Calculated properties

Formula & Symmetry & Case & expt. & Method & Remark & Result \\
\hline
CaCu5 & P6/mmm, no. 191 & lattice parameters set to YCu5 values & - & GGA-PBEsol & - & average nearest-neighbour interatomic distance 2.534 Å; Ca-site bond length averaged over the 18 nearest neighbours 3.083 Å \\
MgGeO2 & R-3m, no. 166 & lattice parameters set to MgGeN2 values & - & GGA-PBE & - & me* 0.49 m_0 \\
Na4H3F & Pm-3m, no. 221 & - & - & GGA-PBEsol & - & bulk modulus B0 30 GPa \\
TiNb3H8 & Pm-3m, no. 221 & - & - & GGA-PBE & - & DOS within ~0.4 eV of EF 0.336 states/eV per atom \\
LuTiN2 & P4/mmm, no. 123 & - & - & PW91 & doubtful: it includes the strain energy of another functional's geometry & ΔH_mix relative to LuN (Fm-3m) and TiN (Fm-3m) 154.1 meV/atom \\
antifluorite Li2Te & Fm-3m & - & - & GGA-PBEsol & - & calculated smallest valence-to-conduction band gap at the same k-point 3.130 eV \\
C15 CaAl2 & - & - & a = 8.038 Å (Cu2Mg type), density 2.405 g/cm³ (X-ray density) & GGA-PBEsol & - & lattice constant a 7.949 Å; volumetric mass density 2.487 g cm⁻³; average nearest-neighbour interatomic distance 2.972 Å \\
rock-salt strontium monoselenide & - & - & band gap 3.81 eV (single crystal, optical spectra) & GGA-PBE & - & calculated band gap 2.24 eV \\
MgCu2Ge & Fm-3m, no. 225 & - & - & LDA & - & V/N 13.5 Å³ per atom \\
magnesium germanium nitride & R3m, no. 160 & +0.75% equibiaxial strain in (0001) & MgGeN2 (Pna21): band gap 4.28 eV (film, optical transmittance) & PBE0@PBE & - & calculated smallest valence-to-conduction band gap at the same k-point 1.999 eV \\
KTaO3 & Pm-3m & - & density 7.015 g/cm³ (cubic, single crystal), a = 3.989 Å (single crystal) & GGA-PBEsol & - & volumetric mass density 7.006 g cm⁻³; average nearest-neighbour interatomic distance 2.160 Å; lattice constant a 3.990 Å; K-site bond length averaged over the 6 nearest neighbours 2.821 Å \\
YAlN2 & P3m1, no. 156 & -1% equibiaxial strain in (0001) & - & LDA & - & orientationally averaged effective hole mass (harmonic average) 1.326 m_0; E(ε) − E(0) 1.596 meV/atom; average in-plane normal stress (+ tensile, − compressive) -1.777 GPa \\